Computed values

ordered BaMg0.75Zn0.25 (No. 123); r2SCAN+SOC; density of states within about 0.2 eV of the Fermi level 0.806 states/eV per atom
NbV2O6 (No. 136), using the NbMo2O6 cell parameters; r2SCAN; density of states within about 0.4 eV of the Fermi level 0.299 states/eV per atom; spin polarisation near the Fermi level 99.86 %; largest spin moment on one atom 1.455 μB
In3Al2N4As (No. 44), (001) in-plane biaxial strain of -0.8%; r2SCAN; lattice constant a 3.398 Å; lattice constant b 3.551 Å; lattice constant c 25.39 Å; density 5.739 g/cm³; mean distance to the nearest neighbour 2.073 Å; shortest distance from In to its first shell of neighbours 2.153 Å
Li3SbS3 (No. 148), (0001) in-plane biaxial strain of -2%; LDA; electron effective mass 0.86 m_e
Cd2AsN3 (Cmc21); rSCAN; calculated smallest direct gap 1.251 eV
Sc2CF2 (No. 164); r2SCAN+rVV10 (remark: doubtful); lattice constant c 6.435 Å
Mg7S5Se2 (R-3m); PBEsol; volume 18.1 Å³/atom
SrO2 (No. 62); DD-r2SCANH; calculated band gap 6.36 eV
SrZn5Te6 (No. 12); r2SCAN; volume 27.5 Å³/atom
SiO2 (P21), +4.5% shear strain between [100] and [010]; LDA; electron effective mass 0.66 m_e [measured: SiO2 (amorphous): electron mass 0.5 m_e (film, tunnelling effective mass, thermally grown thin oxide, Fowler-Nordheim tunnelling)]
Sc2CuAl3 (No. 156), using the Sc2CuGa3 cell parameters; PBEsol; elastic constant C33 117.8 GPa; elastic constant C44 86.71 GPa; Poisson's ratio (Hill average) 0.239; longitudinal speed of sound in a polycrystal 7.052 km/s; transverse speed of sound in a polycrystal 4.129 km/s; elastic Debye temperature 532.5 K
MnGe (Pm-3m); r2SCAN; density of states within about 0.2 eV of the Fermi level 0.778 states/eV per atom; mean Fermi velocity 5.139 10⁵ m/s; spin polarisation near the Fermi level -59.76 %; largest spin moment on one atom 3.920 μB [measured: MnGe (B20, P213): ordered moment 1.81 μB (for Mn, neutron powder diffraction)]
Sc3BiO (No. 221); MACE-MPA-0 (machine-learned potential) (remark: doubtful: the cell is unstable against strain in DFT); bulk modulus 95 GPa
ordered CdSe0.5Te0.5 (No. 160); r2SCAN; shear modulus (Hill average) 14.66 GPa; Young's modulus (Hill average) 39.67 GPa; elastic constant C11 69.28 GPa; elastic constant C12 35.02 GPa; elastic constant C13 31.09 GPa
RhSn2 (No. 225); rSCAN; density of states within about 0.2 eV of the Fermi level 0.376 states/eV per atom; mean Fermi velocity 8.594 10⁵ m/s
Mg2YTaO6 (R3); PBEsol; lowest optical phonon at the zone centre (negative if imaginary) 161.7 cm⁻¹; mean electronic relative permittivity 4.162; long-wavelength refractive index (mean over directions) 2.040; birefringence (extraordinary less ordinary index) -0.036
Ga2S2ClI (No. 25), using the Cr2S2ClI cell parameters; vdW-DF-C09; calculated band gap 0.63 eV
VSnNbS6 (No. 8); HSE06+D3(BJ); magnetic moment 0.22 μB/atom
Nb5W4Co (No. 123), (100)-plane biaxial strain: +3%, cell clamped out of plane; r2SCAN (remark: not the ground state; doubtful); mean distance to the nearest neighbour 2.815 Å; shortest distance from W to its first shell of neighbours 2.811 Å; longest distance from W to its first shell of neighbours 3.353 Å
HgI2 (No. 36); r2SCAN+D3(BJ); volume 40.3 Å³/atom [measured: volume 40.75 Å³/atom (diffraction)]
Sn2CdHgTe4 (No. 10); N12; density of states within about 0.2 eV of the Fermi level 0.268 states/eV per atom
BaMnOsO6 (No. 149); r2SCAN; volume 14.4 Å³/atom
ZnAl2GeO6 (No. 164), using the ZnGa2GeO6 cell parameters; rev-vdW-DF2; shear modulus (Hill average) 41.27 GPa; Young's modulus (Hill average) 100.2 GPa; elastic constant C11 244.3 GPa; elastic constant C12 90.49 GPa; elastic constant C13 20.82 GPa; elastic constant C33 30.21 GPa
Ag2Al (Pmmn), -1% biaxial strain in the (001) plane; LDA; density of states within about 0.2 eV of the Fermi level 0.306 states/eV per atom; energy relative to the unstrained cell 1.699 meV/atom; mean in-plane stress, positive in tension -2.033 GPa
HfMo3V2N6 (No. 156); r2SCAN; volume 9.8 Å³/atom
Cs2Ba2STe2 (No. 12); LDA (remark: doubtful: it includes the strain energy of another functional's geometry); formation energy -1.42 eV/atom
C4H5N3O2 (P1), at 3 GPa; rVV10 (remark: doubtful: it relaxed to a cell whose proportions differ from the given one's by over 8%); lowest optical phonon at the zone centre (negative if imaginary) 111.2 cm⁻¹
Au7Ag2 (No. 162); MACE-MPA-0 (machine-learned potential); lowest optical phonon at the zone centre (negative if imaginary) 42.58 cm⁻¹
α-SnS (Pnma), +0.8% biaxial strain in the (001) plane; PBEsol (remark: doubtful: it relaxed to a cell whose proportions differ from the given one's by over 8%); hole mass (harmonic mean over directions) 0.209 m_e; energy relative to the unstrained cell 0.501 meV/atom; mean in-plane stress, positive in tension 0.440 GPa [measured: unstrained SnS (orthorhombic, Pnma): hole mass 0.95 m_e (density-of-states)]
ZnMnGe (P4/nmm); PBEsol (remark: not the ground state); density 7.587 g/cm³; mean distance to the nearest neighbour 2.491 Å; lattice constant a 3.763 Å; lattice constant c 5.964 Å; mean distance from the Zn site to its 9 nearest neighbours 2.633 Å
Ti3VC3N (No. 160); SG4; calculated band gap 0.00 eV
Sc2InGa2N5 (No. 2), P-1 configuration, 56% heteroatomic pairs; HSE06 (remark: doubtful: it includes the strain energy of another functional's geometry); energy relative to the C2/m order -0.627 meV/atom